First-principles data

formula  symmetry  system  theory  remark  result  experiment
HfSnO₄  Pnc2, no. 30  -  DFT (r2SCAN)  doubtful: it includes the strain energy of another functional's geometry  energy of formation -2.88 eV/atom  -
Ga₄NSb₃  P4̄3m, no. 215  -  DFT (PBEsol)  -  density 5.873 g/cm³; mean distance to the nearest neighbour 2.277 Å; lattice constant a 5.709 Å; mean distance from the N site to its 4 nearest neighbours 2.061 Å  -
La₃Ge₂N₃O₄  Immm, no. 71  -  DFT (PBE)  -  volume 13.0 Å³/atom  -
Mg₃CdZn₂O₆  P3m1, no. 156  -  MACE-MPA-0+D3(BJ) (machine-learned potential)  without LO-TO splitting  top optical phonon 602 cm-1  -
Fe3PtNi4  R-3m  +0.75% biaxial strain in the (0001) plane  MACE-MPA-0 (machine-learned potential)  -  volume 12.2 Å³/atom  -
HfZr2N3  C2/m  -  DFT (r2SCAN)  -  density of states within about 0.4 eV of the Fermi level 0.307 states/eV per atom; energy relative to the P2/m order -3.545 meV/atom  -
tetradymite-type Sb₂SeTe₂  -  -  PET-OMat-S+D3(BJ) (machine-learned potential)  -  volume 30.0 Å³/atom  volume = 30.32 Å³/atom (302 K, diffraction)
CuZnO₂  P6̄m2, no. 187  -  DFT (r2SCAN)  doubtful  net moment 0.25 μB/atom  -
α-cristobalite SiO2  P41212  -  DFT (PBEsol)  -  bulk modulus 22 GPa  bulk modulus = 11.5 GPa (single crystal, X-ray diffraction under pressure)
GeSnSSe  R3m  -  DFT (PBEsol)  -  density 5.509 g/cm³; mean distance to the nearest neighbour 2.725 Å; lattice constant a 3.981 Å; lattice constant c 19.93 Å; mean distance from the Ge site to its 6 nearest neighbours 2.772 Å  -
hexagonal BN  -  -  GW (G0W0@PBE)  -  theoretical smallest direct gap 4.915 eV  BN (hexagonal (h-BN), P63/mmc): smallest direct gap = 6.4 eV (film, 300 K, photocurrent spectroscopy)
CoNi₂Cu  R3m, no. 160  uniaxially strained by +1.2% along [112̄0]  DFT (PBE)  -  net moment 0.68 μB/atom  -
In₃GaN₂As₂  R3m, no. 160  -  vdW-DF-C09  -  theoretical band gap 0.00 eV  -
Ba₂SiN₂Cl₂  C2/m, no. 12  at p = 2 GPa  DFT (PBE)  -  volume 25.3 Å³/atom  -
YAl₂Cu₃O₆  C2/m, no. 12  -  PBE+U  -  volume 12.0 Å³/atom  -
epsilon-FeSi  P2₁3, no. 198  -0.8% (001) biaxial strain  DFT (r2SCAN)  -  density 6.595 g/cm³; mean distance to the nearest neighbour 2.250 Å; shortest distance from Si to its first shell of neighbours 2.250 Å; longest distance from Si to its first shell of neighbours 2.730 Å; strain normal to the (001) plane 0.527 %  unstrained FeSi (P213): density = 6.1 g/cm³ (300 K)
TiNbCu2  Pmm2  at 2 GPa  DFT (PBE)  -  longest distance from Nb to its first shell of neighbours 2.813 Å; change in volume -1.485 %  -
Au₂Ag₃In₅Sn₂  Cm, no. 8  -1% (001) biaxial strain  DFT (PBEsol)  -  theoretical band gap 0.00 eV  -
LaScB₆C₆  R3m, no. 160  -  DFT (PBEsol)  -  volume 9.4 Å³/atom  -
MgAl₂O₄  R3m, no. 160  -1.5% (0001) biaxial strain  PET-MAD-S 1.6 (machine-learned potential)  -  volume 9.2 Å³/atom  unstrained MgAl2O4 (Fd-3m): volume = 9.42 Å³/atom (diffraction)
ordered Mo₀.₇₅W₀.₂₅Te₂  Imm2, no. 44  -2% (010) biaxial strain  r2SCAN+rVV10  -  lattice constant a 3.476 Å; lattice constant b 28.72 Å; lattice constant c 6.020 Å; density 8.249 g/cm³; mean distance to the nearest neighbour 2.712 Å; shortest distance from Te to its first shell of neighbours 2.711 Å  -
perovskite KMgF₃  -  -  r2SCAN+D3(BJ)-ATM  -  static permittivity 6.0  static permittivity = 5.39 (single crystal, infrared reflectivity at room temperature)
Mo₃Al₅  P4/mmm, no. 123  [110]–[001] shear strain: +1.5%  MACE-MPA-0 (machine-learned potential)  -  energy relative to the unstrained cell 0.754 meV/atom; shear stress 1.064 GPa  -
LuSe  F4̄3m, no. 216  -  DFT (r2SCAN)  -  density of states at the Fermi level 0.468 states/eV per atom; mean Fermi velocity 6.444 10⁵ m/s  -